Computed values

Crystal, Symmetry, Functional, Formation energy [eV atom⁻¹], expt.
cadmium tetrahydroborate (Cd(BH₄)₂), No. 142, r²SCAN+rVV10, 0.0, -
dihafnium selenide (Hf₂Se), No. 194, r²SCAN+D4, -0.9, -
Cs₂AgP₃O₉, No. 146, r²SCAN+rVV10, -2.2, -
Na2Ni3As3, P-6m2, r²SCAN+rVV10, -0.4, -
Mg₆Pd, No. 139, DFT-PBE, -0.2, "Mg6Pd (F-43m): formation enthalpy = -192 kJ/mol (powder, 298 K, solution calorimetry in liquid tin)"
zirconium(II) bromide (ZrBr₂), No. 12, r²SCAN+rVV10, -1.5, "ZrBr2 (trigonal): formation enthalpy = -404.6 kJ/mol, or -1.398 eV/atom (298 K)"
CsSi₄(SeH)₃Se₇, No. 1, r²SCAN+rVV10, -0.5, -
CaGaBr₃, No. 148, vdW-DF3-opt2, -1.5, -
Ca2PdIn, P4/mmm, DFT-r2SCAN, -0.6, -
Hg₃Se₂F₂, No. 199, DFT-r2SCAN, -0.9, -
SrGeO3, P-1, r²SCAN+rVV10, -2.5, -
Sc₂OSI₂, No. 11, vdW-DF-cx, -2.1, -
(NF4)(HF2), I-4m2, DFT-r2SCAN, -0.7, -
Sc₃SbN, No. 221, DFT-r2SCAN, -1.3, -
BaCu6P2, P4/mmm, r²SCAN+rVV10, -0.4, -
CaZr(BO3)2, R-3, r²SCAN+rVV10, -3.2, -